First-principles data

Task: estimate the AM05 result for a (1 1 0)-oriented surface of Rb2Cd2SSe2 [C2/m] (slab thickness = 4.1 Å).
Answer: ionization potential 4.2 eV

Task: estimate the HSE06 result for the (11-20) surface of MgY2CoO6 [R-3] (8.1 Å film).
Answer: ionization potential 7.2 eV

Q: What does PBEsol give for a (10-10)-oriented surface of Ga5AlN3As3 [P31m] (slab thickness = 10.7 Å)?
A: The ionization potential is 4.5 eV.

Task: estimate the PBEsol result for a (0 1 0)-oriented surface of LuHOSe [P21/m] (slab thickness = 7.8 Å).
Answer: ionization potential 5.1 eV

Q: What does HSE12s give for a nanosheet of W2SeTe3 [P21/m] (thickness of 2 layers)?
A: The ionization potential is 4.8 eV.

Q: What does r2SCAN give for a (0 0 1)-oriented surface of BaCaSn [Pnma] (slab thickness = 4.8 Å)?
A: The ionization potential is 2.2 eV.

Task: estimate the PBEsol+SOC result for a (0 0 1)-oriented surface of rocksalt SrPo (slab thickness = 6.8 Å).
Answer: ionization potential 4.0 eV

Q: What does PBEsol give for a (0 1 0)-oriented surface of Li2O [Pnma] (slab thickness = 9.3 Å)?
A: The ionization potential is 3.8 eV.

Task: estimate the r2SCAN result for a nanosheet of Ag2WSe4 [I-42m] (1L).
Answer: ionization potential 5.3 eV

Q: What does r2SCAN give for a (11-20)-oriented surface of NbCuSe2 [P63mc] (slab thickness = 8.8 Å)?
A: The ionization potential is 4.5 eV.

Q: What does r2SCAN give for a (11-20)-oriented surface of SrNiH6 [R-3m] (slab thickness = 9.3 Å)?
A: The ionization potential is 5.9 eV.

Q: What does r²SCAN+rVV10+SOC give for a nanosheet of LaTlI [P-3m1] (1L)?
A: The ionization potential is 4.0 eV.

Task: estimate the HSE06 result for the Te_S defect (next to 2 Hf and 1 Zr) in a sheet of Hf3ZrS8 (substitution level 1/24).
Answer: ionization potential 6.8 eV

Q: What does LDA give for the (11-20) surface of Al2B2P3Sb [R3m] (9.1 Å film)?
A: The ionization potential is 5.1 eV.

In experiments on CdS (P63mc), the ionisation energy is 7.26 eV (photoemission).
Q: What does TASK give for the (010) surface of CdS [Pmmn] (6.4 Å film)?
A: The ionization potential is 6.1 eV.

Task: estimate the LDA result for a (0 1 0)-oriented surface of Rb2CaZn2Se4 [C2/m] (slab thickness = 8.2 Å).
Answer: ionization potential 4.3 eV

Q: What does optPBE-vdW give for a nanosheet of Sn2InSbTe5 [P21] (thickness of 2 layers)?
A: The ionization potential is 4.6 eV.

Task: estimate the PBEsol result for a (11-20) surface slab of AgInSe2 (~9 Å thick, indexed on the ordered crystal's axes).
Answer: ionization potential 5.5 eV

Task: estimate the PBEsol result for a (0 0 1)-oriented surface of Cs2PaF7 [C2/c] (slab thickness = 13.9 Å).
Answer: ionization potential 7.8 eV

Q: What does r²SCAN+SOC give for a (0 1 0)-oriented surface of In5N2AsSb2 [Cm] (slab thickness = 6.0 Å)?
A: The ionization potential is 5.0 eV.

Q: What does HSE06 give for a (0 0 1)-oriented surface of In2HfO5 [Cmcm] (slab thickness = 16.1 Å)?
A: The ionization potential is 6.8 eV.

Task: estimate the rev-vdW-DF2 result for a (1 1 0)-oriented surface of LaTaN2O [Pmc21] (slab thickness = 9.9 Å).
Answer: ionization potential 5.8 eV

Task: estimate the LDA result for the (010) surface of ScPb2BiO6 [P21/c] (11.7 Å film).
Answer: ionization potential 6.2 eV

Q: What does HSE06+D3 give for a nanosheet of BSe [Fmm2] (1L)?
A: The ionization potential is 6.2 eV.

Q: What does PBEsol+D3(BJ) give for a (0 1 0)-oriented surface of Mg2Cd2S3Se [Cm] (slab thickness = 6.2 Å)?
A: The ionization potential is 6.0 eV.

Q: What does HSE12s+SOC give for a (1 0 0)-oriented surface of Mg2Cd2ZnS5 [Imm2] (slab thickness = 8.0 Å)?
A: The ionization potential is 6.8 eV.

Task: estimate the PBEsol result for a (1 1 0)-oriented surface of RbAuC2 [P4/mmm] (slab thickness = 12.6 Å).
Answer: ionization potential 4.7 eV

Task: estimate the MS2 result for a (0 1 0)-oriented surface of MgCdS2 [Pmmn] (slab thickness = 15.9 Å).
Answer: ionization potential 5.4 eV

Q: What does LDA give for a nanosheet of Ge2SeTe (remark: doubtful)?
A: The ionization potential is 4.4 eV.

Task: estimate the r²SCAN+D4 result for a (0 1 0)-oriented surface of Zn2SeTe [Cm] (slab thickness = 4.1 Å).
Answer: ionization potential 5.8 eV

Task: estimate the HISS result for the (100) surface of Ag2S3 [Fdd2] (6.0 Å film).
Answer: ionization potential 6.6 eV

In experiments on CuI (F-43m), the ionisation energy is 6 eV (photoemission threshold).
Task: estimate the SCAN result for a nanosheet of CuI [P-3m1] (thickness of 2 layers).
Answer: ionization potential 4.9 eV